With DD-r²SCANH, we obtain for Bi_As (site 3 of 3) in orthorhombic Ga₇InP₂As₆ (space group Cmm2, orthorhombic) (1 in every 12 substituted) a calculated widest gap near the Fermi level of 1.120 eV and a calculated gap between filled and empty levels of 1.120 eV.
With r2SCAN, we obtain for tetragonal Sn₄MnTe₅ (space group I4, tetragonal) (remark: not the ground state) a lattice constant a of 9.902 Å, a lattice constant c of 6.357 Å, a density of 6.222 g/cm³, a mean distance to the nearest neighbour of 2.982 Å and a shortest distance between two atoms of 2.876 Å.
Calculations on cubic RuCaSrBaO₆ (space group F4̄3m, cubic) with PBEsol (remark: not the ground state) yield a net moment of 0.2 μB per atom.
With LDA, we obtain for Pb substituting for Ge in beta-MoGe2 (space group I4/mmm) (1 in 18) (remark: doubtful: the average over energy may be far from the value at the Fermi level itself, and can even change the other way) a density of states within about 0.4 eV of the Fermi level of 0.283 states/eV per atom.
With HSE06, we obtain for a film, in (101̄0) orientation, of AlFe₃ (~9 Å thick ({10-10} of the parent hexagonal lattice), outermost Fe replaced by Ni) a density of states within about 0.2 eV of the Fermi level of 0.336 states/eV per atom, a spin polarisation near the Fermi level of -23.27 % and a largest spin moment on one atom of 3.050 μB.
Calculations on Sr_Ca in tetragonal AgRhCa₂N (space group P4/mmm, tetragonal) (1 in every 12 substituted) with r2SCAN yield a density of states within about 0.4 eV of the Fermi level of 0.358 states/eV per atom.
In the lab, undoped SiO2 (P42/mnm) shows an optical gap of 8.75 eV (single crystal, 290 K, optical absorption threshold). Calculations on Na substituting for Si in stishovite (SiO2) (space group P42/mnm) (12.5% Na) with HSE06 yield a calculated widest gap near the Fermi level of 4.915 eV, a calculated gap between filled and empty levels of 0.000 eV, a net spin moment of the cell of 2.999 μB and a largest spin moment on one atom of 0.438 μB.
Calculations on Cs_Rb in monoclinic CuRbO₂ (space group C2/c, monoclinic) (1 in every 8 substituted) with HSE06 yield a calculated widest gap near the Fermi level of 2.985 eV and a calculated gap between filled and empty levels of 2.985 eV.
With MACE-MPA-0 (machine-learned potential), we obtain for monoclinic FeSc₂Si₂ (space group C2/m, monoclinic) a volume of 16 Å³ per atom.
Calculations on fluorite-type Sn₂Pt(1 1 0) (9.1 Å slab) with LDA yield a density of states within about 0.2 eV of the Fermi level of 0.321 states/eV per atom.
Calculations on P_Se (site 2 of 5) in monoclinic ZnCd₇Se₅Te₃ (space group Pm, monoclinic) (1 in every 10 substituted) with HSE06 (remark: doubtful: it includes the strain energy of another functional's geometry) yield a substitution energy of 2.4 eV.
Calculations on orthorhombic Ga₃V₄Ta (space group Immm, orthorhombic) with r2SCAN yield an energy of formation of -0.2 eV per atom.
Calculations on neutral Va_Ac in monoclinic YAcNa₂S₄ (space group P2/m, monoclinic) (32-atom supercell, referenced to the pure elements) with HSE06 (remark: doubtful: it includes the strain energy of another functional's geometry) yield a defect formation energy of 10.6 eV.
With PBEsol, we obtain for neutral Ag_Zn in monoclinic GaZnAg₃Mg (space group P2₁/m, monoclinic) (36-atom supercell, referenced to the pure elements) a defect formation energy of 0.0 eV.
Calculations on tetragonal Y₃PSb₂(1 1 0) (space group I4/mmm, tetragonal) (11.9 Å slab) with PBEsol yield a density of states within about 0.2 eV of the Fermi level of 0.137 states/eV per atom.
With vdW-DF2, we obtain for neutral Bᵢ in cubic AlSc₃O (space group Pm3̄m, cubic) (40-atom supercell, referenced to the pure elements) (remark: doubtful: it includes the strain energy of another functional's geometry) a defect formation energy of 0.7 eV.